When tetragonal PtCo₂Fe₃ in P4/mmm (-2.25% isotropic strain within the (001) plane) is calculated with DFT-PBE, the calculated VBM–CBM gap is 0.0 eV. We ran DFT (LDA) on rhombohedral ScTlO₂ in R-3m and found that its calculated VBM–CBM gap is 0.8 eV. When LiZnPS4 in I-4 (at 2 GPa) is calculated with DFT (r2SCAN), the lowest optical phonon frequency at Γ (imaginary shown as negative) is 89.04 cm-1, the mean clamped-ion dielectric constant is 4.694, the n_∞ (orientational average) is 2.167 and the linear birefringence (e-ray index minus o-ray index) is 0.004. We ran DFT-PBEsol on rhombohedral Co₄FeCrGe₂ in R-3m (+2% isotropic strain within the (0001) plane) (remark: doubtful: the average over energy may be far from the value at the Fermi level itself, and can even change the other way) and found that its DOS near E_F (about ±0.2 eV) is 0.481 states/eV per atom and its spin polarization near the Fermi level is 39.23 %. When orthorhombic AlGaIn₂Sb₄ in Fmm2 (+0.75% isotropic strain within the (001) plane) is calculated with DFT-PBE, the longest Al–X distance (X = first-shell neighbor) is 2.730 Å and the out-of-plane strain normal to (001) is -0.779 %. We ran PET-OMat-S (machine-learned potential) on orthorhombic NiPtCu₂ in Cmmm and found that its Voigt–Reuss–Hill shear modulus is 60.92 GPa, its Hill Young's modulus E_H is 164.2 GPa, its VRH Poisson's ratio is 0.348, its speed of sound (longitudinal, polycrystalline) is 4.574 km s⁻¹, its polycrystalline shear wave velocity is 2.209 km s⁻¹ and its Debye temperature from elastic constants is 317.1 K. When tetragonal YScLa₂O₆ in P4/mmm is calculated with PET-OMat-S (machine-learned potential), the lowest optical phonon frequency at Γ (imaginary shown as negative) is -253.9 cm-1. We ran DFT-PBEsol on LaLuO3 in P3m1 (+0.75% biaxial strain in the (0001) plane) and found that its lowest optical phonon frequency at Γ (imaginary shown as negative) is 99.70 cm-1 and its mean clamped-ion dielectric constant is 4.605. When hexagonal Ge₃Sn in P6₃mc is calculated with PBE0 (remark: doubtful: the step to a band edge, which was taken from another method's bands, may not hold here), the calculated direct band gap is 0.238 eV. When 2H-WSe2 in P63/mmc is calculated with DFT (LDA), the static dielectric constant ε_0 is 13. When it is measured, the static permittivity is 16 (in the basal plane). When an ultrathin sheet of MoWS₄ (biaxial in-plane strain ε = +0.5%) is calculated with DFT (r2SCAN), the EA is 4.3 eV. We ran AM05 on cubic perovskite BaRuO3 in Pm-3m (+2.25% shear strain between [110] and [001]) and found that its DOS near E_F (about ±0.2 eV) is 0.765 states/eV per atom, its spin polarization near the Fermi level is 4.94 %, its maximum site-projected spin moment is 0.724 μ_B, its strain energy per atom is 1.900 meV atom⁻¹ and its τ_shear is 2.130 GPa. We ran DFT (r2SCAN) on tetragonal Fe₈Zn₃MgO₁₆ in P-4m2 and found that its maximum site-projected spin moment is 4.120 μ_B. We ran PET-OMat-S (machine-learned potential) on InGaPAs in P-4m2 (remark: without LO-TO splitting) and found that its highest optical phonon frequency at Γ is 328 cm-1. We ran non-SCC DFTB (tight binding) on beta-tridymite silicon(IV) oxide in P6₃/mmc (ε_biax = -3% in the (11-20) plane, all other strains zero) and found that its strain energy per atom is 35.06 meV atom⁻¹ and its average in-plane stress (tensile positive) is -12.19 GPa. When trigonal ZnCdSe₂ in P3m1 is calculated with DFT (r2SCAN), the Voigt–Reuss–Hill shear modulus is 20.35 GPa, the Hill Young's modulus E_H is 54.53 GPa, the relative energy E_rel (reference: R3m structure) is 2.27 meV atom⁻¹, the VRH Poisson's ratio is 0.340 and the speed of sound (longitudinal, polycrystalline) is 3.921 km s⁻¹. When W2NbC3 in P-3m1 is calculated with DFT (LDA), the Fermi-level density of states is 0.426 states/eV per atom. When rhombohedral In₂TeSe in R3m is calculated with PBE+D3(BJ), the volume is 32 Å3/atom. When orthorhombic lead zirconate titanate 50/50 (Pb₂ZrTiO₆) in Amm2 is calculated with MACE-MPA-0 (machine-learned potential), the Voigt–Reuss–Hill shear modulus is 25.23 GPa, the Hill Young's modulus E_H is 67.03 GPa, the VRH Poisson's ratio is 0.328, the speed of sound (longitudinal, polycrystalline) is 3.689 km s⁻¹, the polycrystalline shear wave velocity is 1.866 km s⁻¹ and the Debye temperature from elastic constants is 253.2 K. Experimentally, PbZr0.5Ti0.5O3 (alloy) has a shear modulus of 30 GPa (ceramic, sample possibly porous). When tetragonal SnTiCa₂O₆ in P4/mmm is calculated with SevenNet-l3i5+D3(BJ) (machine-learned potential), the volume is 12 Å3/atom. We ran DFT (LDA) on monoclinic Mg₅CdTe₆ in C2 ([010] axis strained uniaxially by -1%) and found that its lattice parameter along the a axis is 7.223 Å, its length of lattice vector b is 4.163 Å, its c is 20.44 Å, its D_calc is 5.406 g/cm³, its mean NN distance is 2.861 Å and its distance from cadmium to the closest atom in its first coordination shell is 2.787 Å. We ran r²SCAN+SOC on cubic Al₄PN₃ in P-43m and found that its empirical Vickers hardness estimate is 14.55 GPa, its speed of sound (longitudinal, polycrystalline) is 9.878 km s⁻¹, its polycrystalline shear wave velocity is 5.686 km s⁻¹ and its Debye temperature from elastic constants is 807.8 K. When an ultrathin sheet of GaInS₂ (uniaxially strained in-plane by -1.5%, normal to a shortest lattice vector) is calculated with DFT-PBEsol, the strain energy per atom is 1.460 meV atom⁻¹ and the uniaxial membrane stress (negative in compression) is -0.973 N/m. When sphalerite (zinc monosulfide) (under 6 GPa pressure) is calculated with DFT-PBEsol (remark: without LO-TO splitting), the highest optical phonon frequency at Γ is 311 cm-1. As measured, ZnS (F-43m) at ambient pressure has a highest zone-centre phonon of 278 cm⁻¹ (at 16 K, by Raman scattering).